Computed values

At the DFT (PBEsol) level, gamma-TiCu (P4/nmm) (at 20 GPa) shows an a-axis length of 2.962 Å, a lattice parameter c of 5.654 Å, a ρ of 7.462 g/cm^3, an average nearest-neighbor distance ⟨d_NN⟩ of 2.475 Å, a distance from copper to the closest atom in its first coordination shell of 2.436 Å and a d_max from Cu to its first coordination shell of 2.636 Å. As measured, TiCu (amorphous) at ambient pressure has a density of 6.25 g/cm³. As measured, TiCu (P4/nmm) at ambient pressure has a = 3.108, c = 5.887 Å (diffraction).
According to DFT (PBE), BiNb2AsS4 (P-3m1) has a theoretical band gap of 0.00 eV.
According to DFT-LDA, AgSb2AlSe5 (P3m1) has a N(E) within ~0.2 eV of E_F of 0.184 states/eV per atom.
According to GFN1-xTB (tight binding), W4S7Se (P3m1) (+5.4% shear strain between [1-100] and [0001]) (remark: doubtful: this method may have relaxed the cell to another structure than the given one) has a conduction-band effective mass of 0.60 m_e.